Formula & Space group & Case & measured & Functional & Remark & Theoretical band gap [eV] \\
\hline
monoclinic AlGa$_4$As$_5$ & Cm & - & Al0.2Ga0.8As (alloy, F-43m): band gap = 1.76 eV (film, low temperature, -400 mV bias, photocurrent onset) & HSE06@PBE & - & 1.08 \\
monoclinic Al$_{12}$As$_9$SbP$_2$ & Pm & - & - & hybrid DFT (HSE06) & - & 1.97 \\
WSeTe & R3m & - & - & r2SCAN+rVV10 & - & 0.82 \\
zircon-type ZrSiO$_4$ & - & (110) face, 7.0 Å thick & bulk ZrSiO4 (body-centred tetragonal, I41/amd): band gap = 6.5 eV (approximate) & HSE06@PBE & - & 6.30 \\
wurtzite MgO & - & (11$\bar{2}$0) face, 9.9 Å thick & bulk MgO (rock salt, Fm-3m): band gap = 7.83 eV & HSE06@PBE & - & 4.74 \\
rhombohedral AlAg$_4$ & R$\bar{3}$m & (10$\bar{1}$1) face, 10.0 Å thick & - & DFT-PBEsol & - & 0.00 \\
monoclinic CaBrCl & P2/m & (110) face, 14.2 Å thick & - & HSE06@PBE & - & 5.89 \\
orthorhombic Ge$_5$Si & Imm2 & (010) face, 18.2 Å slab, dangling bonds saturated with H & - & HSE03 & - & 0.97 \\
monoclinic Bi$_3$Tl$_2$KS$_6$ & C2/m & - & - & AM05 & - & 0.85 \\
trigonal AlGaInP$_3$ & P3m1 & (11$\bar{2}$0) face, 8.0 Å thick & - & DFT-PBE & - & 1.42 \\
Sn3SSe5 & R3 & - & Sn3SSe5 (alloy, P-3m1): optical gap = 1.41 eV (300 K, piezoreflectance) & HSE06@PBE & - & 1.09 \\
orthorhombic WTiO$_5$ & Pmn2$_1$ & (100) face, 3.8 Å thick & - & HSEsol & - & 4.25 \\
Sn8Te3SSe4 & - & sheet & - & HSE06@PBE & - & 0.78 \\
rhombohedral In$_2$SeS & R3m & 2D sheet, 3-layer slab & - & PBE0@PBE & - & 2.09 \\
bulk Janus 3R-MoSSe & - & 2D sheet, 4-layer slab & MoSSe (Janus 1H monolayer, P3m1): optical gap = 1.75 eV (monolayer, 77 K, photoluminescence) & hybrid DFT (HSE06) & doubtful: the step to a band edge, which was taken from another method's bands, may not hold here & 0.22 \\
Co$_5$Fe$_2$ & - & (100) surface slab, slab thickness ca. 8 Å, Miller indices {310} referred to the underlying cubic lattice & - & PW91 & - & 0.00 \\
hexagonal InPtLa & P$\bar{6}$2m & - & band gap = 0 eV (a metal, no gap) & rev-vdW-DF2 & - & 0.00 \\
germanane (GeH) & P$\bar{3}$m1 & 2D sheet, 3-layer slab & - & rev-vdW-DF2 & - & 0.84 \\
monoclinic Nb$_2$HfCN$_2$ & C2/m & - & - & DFT (r2SCAN) & - & 0.00 \\
trigonal Al$_3$NiPd & P3m1 & (11$\bar{2}$0) face, 8.1 Å thick & - & DFT (LDA) & - & 0.00 \\
orthorhombic Al$_6$CuNi$_5$ & Cmmm & - & - & DFT-PBEsol & - & 0.00 \\
Mg3H2Cl4 & I4/mmm & - & - & DFT (LDA) & - & 3.40 \\
cubic WZnSrBaO$_6$ & F$\bar{4}$3m & - & WZnSrBaO6 (Fm-3m): band gap = 3.5 eV (powder, 295 K, diffuse reflectance) & WC & - & 2.97 \\
Pb3SSeTe & P3m1, #156 & (11-20)-oriented surface, 8.9 Å thick film & - & hybrid DFT (HSE06) & - & 1.75 \\